First-principles data

We ran HSE06 on Ca$_{4}$Ti$_{4}$O$_{11}$ in Pm, monoclinic and found that its computed band gap is 0.91 eV.
When TlBa2InO5 in Ima2 is calculated with HSE06, the computed band gap is 1.42 eV.
We ran HSE06 on CeVSbO6 in P-31c and found that its computed band gap is 1.34 eV.
We ran HSE06 on zincblende AgI and found that its computed band gap is 2.50 eV. In the lab, it shows a band gap of 2.8 eV (zincblende).
We ran r2SCAN+rVV10 on CaPuCl6 in R-3 and found that its computed band gap is 1.10 eV.
We ran HSE06 on Cs$_{3}$Au$_{2}$Br in Immm, orthorhombic and found that its computed band gap is 3.10 eV.
When BiMnSbO$_{6}$ in P-31c, trigonal is calculated with HSE06, the computed band gap is 2.43 eV.
When K$_{2}$CrP$_{2}$S$_{7}$ in C2/m, monoclinic is calculated with HSE06, the computed band gap is 2.49 eV.
When AgAlSnS$_{4}$ in I-4, tetragonal is calculated with HSE06, the computed band gap is 2.75 eV.
When Y$_{8}$CO$_{4}$N$_{3}$ in R-3m, rhombohedral is calculated with r2SCAN, the computed band gap is 0.00 eV.
We ran r2SCAN on YbRh6As4 in P-6m2 and found that its computed band gap is 0.00 eV.
We ran r2SCAN on Sc$_{2}$ZrAl$_{3}$ in Imma, orthorhombic and found that its computed band gap is 0.00 eV.
We ran r2SCAN+rVV10 on HgPdS2 in C2/c and found that its computed band gap is 1.21 eV.
We ran r2SCAN+rVV10 on Sm(NH2SO3)3·2H2O in P-1 (remark: 4f levels left out) and found that its computed band gap is 6.24 eV.
When K3Bi3NpS8 in R-3m is calculated with HSE06, the computed band gap is 2.35 eV.
We ran HSE06 on Mg2Ge in P4/nmm and found that its computed band gap is 0.00 eV. Experiment gives Mg2Ge (Fm-3m) a band gap of 0.57 eV (optical indirect gap).
When MgPtP in Pmc2$_{1}$, orthorhombic is calculated with HSE06, the computed band gap is 0.00 eV.
When Ra$_{2}$UO$_{4}$ in Pbam, orthorhombic is calculated with HSE06, the computed band gap is 1.44 eV.
We ran HSE06 on AgAl2O2(AsO4) in C2/c and found that its computed band gap is 3.98 eV.
We ran HSE06 on ordered Bi$_{2}$Te$_{1.5}$S$_{1.5}$ in R3m, rhombohedral and found that its computed band gap is 0.73 eV. Measurements on Bi2Te1.5S1.5 (alloy, R-3m) find a band gap of 0.2 eV (ARPES at 10-80 K).
When FrIn$_{3}$Br$_{8}$ in P-3m1, trigonal is calculated with r2SCAN+rVV10, the computed band gap is 2.24 eV.
When U$_{3}$Fe$_{4}$Ge$_{4}$ in Immm, orthorhombic is calculated with r2SCAN, the computed band gap is 0.00 eV.
When CsCu$_{2}$Br$_{2}$Cl in Cmcm, orthorhombic is calculated with r2SCAN+rVV10, the computed band gap is 1.95 eV.
We ran HSE06 on Eu(BH4)2 in Pbcn and found that its computed band gap is 3.62 eV.
When BiNbO4 in Pnna is calculated with HSE06, the computed band gap is 4.35 eV. As measured, BiNbO4 (Pnna) has an optical gap of 3.08 eV (at an unstated temperature, by diffuse reflectance, on a polycrystal).
We ran HSE06 on Lu$_{2}$(CN$_{2}$)$_{3}$ in R32, rhombohedral and found that its computed band gap is 4.93 eV.
We ran HSE06 on Ba$_{3}$Sn$_{2}$VO$_{9}$ in C2/m, monoclinic and found that its computed band gap is 2.87 eV.
When C$_{5}$H$_{10}$Cl$_{3}$MoO$_{2}$ in P-1, triclinic is calculated with r2SCAN+rVV10, the computed band gap is 1.61 eV.
When C$_{15}$H$_{14}$O$_{4}$S in P-1, triclinic is calculated with HSE06, the computed band gap is 3.07 eV.
When La3ScNi8 in R3m is calculated with r2SCAN, the computed band gap is 0.00 eV.
We ran r2SCAN on Y$_{3}$Pd$_{3}$Cu in Imm2, orthorhombic and found that its computed band gap is 0.00 eV.
We ran HSE06 on C$_{2}$H$_{4}$N$_{8}$O$_{2}$Rb$_{2}$ in P2$_{1}$/c, monoclinic and found that its computed band gap is 5.34 eV.